Computed values

In8N5As3 in P3m1, Pb substituting for In (site 2 of 8), 1 in 24 / OFR2 / density of states N(E) averaged over approximately EF ± 0.4 eV: 0.140 states/eV per atom
RbZnP in No. 187 / SG4 / conduction-band effective mass: 0.12 m_e
orthorhombic HgO, Sn-on-Hg substitution (SnHg), on 1 of 16 sublattice sites / r²SCAN+rVV10 / theoretical widest gap in the density of states around EF: 1.055 eV / theoretical energy of the lowest unoccupied state relative to the highest occupied state: 1.055 eV; vs expt.: undoped HgO (Pnma): band gap 1.9 eV (powder)
(001)-oriented VCr2Pt8 surface in No. 71, film 17.3 angstroms in thickness / DFT (r2SCAN) / density of states N(E) averaged over approximately EF ± 0.2 eV: 0.667 states/eV per atom / electron spin polarization in an energy window around EF: 34.39 % / largest single-site spin moment (m_max): 3.390 μB
Ti2FeIr2CuAl2 in P-4m2 / r²SCAN+rVV10 / density of states N(E) averaged over approximately EF ± 0.4 eV: 0.392 states/eV per atom
delafossite YCuO2 in No. 166, Mo-on-Cu substitution (MoCu), on 1 of 13 sublattice sites / DFT (r2SCAN) / theoretical widest gap in the density of states around EF: 1.119 eV / theoretical energy of the lowest unoccupied state relative to the highest occupied state: 1.119 eV; vs expt.: undoped YCuO2 (phase not stated): optical gap 3.5 eV
RuIr3Co3 in No. 176, Pd-on-Ru substitution (PdRu), on 1 of 4 sublattice sites / DFT (PBEsol) (remark: doubtful) / total spin magnetic moment of the cell: 16.71 μB
(10-10)-oriented Ca3IrAl3Si2 surface in No. 189, film 5.9 angstroms in thickness / HISS+SOC / theoretical bandgap: 0.00 eV
CaCoGa4 in P21/m, neutral Ca interstitial, 24-atom cell / hybrid DFT (HSE06) / density of states N(E) averaged over approximately EF ± 0.4 eV: 0.303 states/eV per atom
SrCaGe in No. 216 / DFT (r2SCAN) / a: 7.424 Å / calculated density: 3.252 g/cm^3 / mean nearest-neighbour (NN) spacing: 3.214 Å / closest atom–atom distance: 3.214 Å
Y2Sc2CSb2 in I4/mmm / PET-MAD-S 1.6 (machine-learned potential) (remark: without LO-TO splitting) / highest Γ-point phonon frequency: 455 1/cm
anticotunnite Li2O / hybrid DFT (HSE06) / theoretical widest gap in the density of states around EF: 7.407 eV / theoretical energy of the lowest unoccupied state relative to the highest occupied state: 7.407 eV; vs expt.: Li2O (Fm-3m): band gap 8.0 eV (single crystal)
Hf3Sn2S2Se8 in No. 164, Pb-on-Sn substitution (PbSn), on 1 of 6 sublattice sites / r²SCAN+D3(BJ) / substitutional energy: 1.16 eV
ZrTiSe4 in C2/m, sheet, 1 layer / HSE06+D3(BJ) (remark: doubtful: this k-mesh is coarse for a metal) / E_vac − E_VBM: 5.77 eV
(10-10)-oriented IrAlF6 surface in No. 148, film 7.1 angstroms in thickness / DFT (LDA) (remark: doubtful: it includes the strain energy of another functional's geometry) / γ_surf: 1.46 J m⁻²
Sc2GeSe4 in No. 160, neutral antisite Ge on the Se sublattice (GeSe) (site 2 of 4), 28-atom host supercell, chemical potentials taken from the elemental phases / MACE-MPA-0 (machine-learned potential) (remark: doubtful: it includes the strain energy of another functional's geometry) / ΔEf: 3.40 eV
Ti2CO in I41/amd, (110) surface, 9.0 Å film / DFT (PBEsol) / γ_surf: 2.84 J m⁻²
(110)-oriented CaLaPdAu surface in No. 216, film 7.6 angstroms in thickness / HSEsol+SOC / WF: 2.91 eV
Ru3CuAl6 in No. 38 / DFT (r2SCAN) / density of states N(E) averaged over approximately EF ± 0.2 eV: 0.330 states/eV per atom
(100)-oriented ZrRuPdGa surface in No. 119, film 6.3 angstroms in thickness / DFT (PBEsol) / γ_surf: 2.06 J m⁻²
(100)-oriented Ga2BN2P surface in No. 44, film 4.8 angstroms in thickness / DFT (r2SCAN) / E_vac − E_VBM: 5.39 eV
UVC2 in No. 62, neutral U vacancy (Vac_{U}), 32-atom host supercell, chemical potentials taken from the elemental phases / hybrid DFT (HSE06) (remark: doubtful: it includes the strain energy of another functional's geometry) / ΔEf: 6.27 eV
Cu2HgSiSe2Te2 in No. 39 / r²SCANh / theoretical bandgap: 1.12 eV
Ni3AuZn2 in P4/mmm / DFT (r2SCAN) / a: 2.837 Å / c-axis lattice parameter: 9.229 Å / calculated density: 11.26 g/cm^3 / mean nearest-neighbour (NN) spacing: 2.488 Å / closest atom–atom distance: 2.444 Å